At the r2SCAN level, Sc2InAl3Cu3O12 in Cm shows a volumetric mass density of 4.855 g/cm³, a mean nearest-neighbour (NN) spacing of 1.918 Å, a unit cell dimension a of 5.655 Å, a b-axis lattice constant of 9.783 Å, a unit-cell edge length c of 8.473 Å and a lattice angle β of the conventional cell of 102.8 °.

At the vdW-DF2 level, NbSeTe in P-6m2 shows a bulk modulus of 32 GPa.

According to PBEsol, ordered Cd0.5Zn0.5S in P3m1, no. 156 (+1% strain applied along the [0001] axis) has a unit cell dimension a of 3.926 Å, a unit-cell edge length c of 6.597 Å, a volumetric mass density of 4.563 g/cm³, a mean nearest-neighbour (NN) spacing of 2.378 Å, a shortest center-to-vertex distance in the Cd coordination polyhedron of 2.489 Å and a longest Cd–neighbour distance in the first coordination sphere of 2.522 Å.

According to revPBE, Ba3HfSn2O9 in Cmmm (remark: doubtful: it includes the strain energy of another functional's geometry) has an enthalpy of formation of -2.39 eV/atom.

At the PBEsol level, PdPtSi in P-62m, no. 189 shows a volume of 14.2 Å3/atom.

At the MACE-MPA-0 (machine-learned potential) level, Co2AlNi in P-6m2, no. 187 shows an isotropic shear modulus μ (Hill approximation) of 79.82 GPa, a Young's modulus (Voigt–Reuss–Hill average) of 207.8 GPa, a C11 of 270.4 GPa, a C12 of 127.0 GPa, a C13 of 106.2 GPa and a C33 of 357.8 GPa.

At the LDA level, ordered Sc0.5Al0.5N in C2/m, no. 12 ((001) plane strained biaxially by +3%) shows a strain energy of 24.28 meV atom⁻¹ and a mean in-plane stress σ_∥ (positive = tensile) of 12.72 GPa.

According to PBE, Rb2TiF6 in P-3m1, no. 164 (keeping the Rb2HfF6 lattice) has a lowest q = 0 optical phonon frequency ν_opt (minus sign if imaginary) of 42.12 cm^-1, an average ε_∞ of 2.191, a long-wavelength refractive index n_∞ averaged over polarisation directions of 1.480 and an extraordinary minus ordinary refractive index of -0.020.

At the r2SCAN level, Rb2AgMnF6 in Fm-3m shows a computed E_g sampled on the k-grid (possibly larger than the full-zone gap, set to 0 when less than 0.1 eV) of 0.00 eV.

At the PBEsol level, AuSn2Sb2 in Aea2, no. 41 ((001) plane strained biaxially by +2%) shows a volume of 25.9 Å3/atom.

At the PBEsol level, Li2SrNb2O7 in I4/mmm shows a volume of 11.7 Å3/atom. Experiment gives it a volume of 11.76 Å³/atom (diffraction).

At the PBE level, MgCdZn4O6 in P2/m (-0.8% biaxial strain in the (001) plane) shows a volume of 10.6 Å3/atom.

According to PBE, TiCrS2 in P-3m1, no. 164 (remark: doubtful) has a volume of 15.3 Å3/atom.

At the PBEsol level, RuCoNi in I4mm (on the lattice of FeCoNi) shows a mean Fermi velocity ⟨v_F⟩ of 3.000 10⁵ m/s and a spin polarisation of the electronic states near the Fermi level of 1.19 %.

According to PBEsol, Pb2TiSnO6 in Fm-3m has a unit cell dimension a of 7.992 Å, a volumetric mass density of 8.808 g/cm³, a mean nearest-neighbour (NN) spacing of 2.134 Å, a shortest center-to-vertex distance in the O coordination polyhedron of 1.949 Å and a longest O–neighbour distance in the first coordination sphere of 2.047 Å.

At the r2SCAN level, a sheet of Sn2Ge2P2IBr (-0.75% biaxial strain in its plane) (remark: doubtful) shows an ionization energy of 5.29 eV.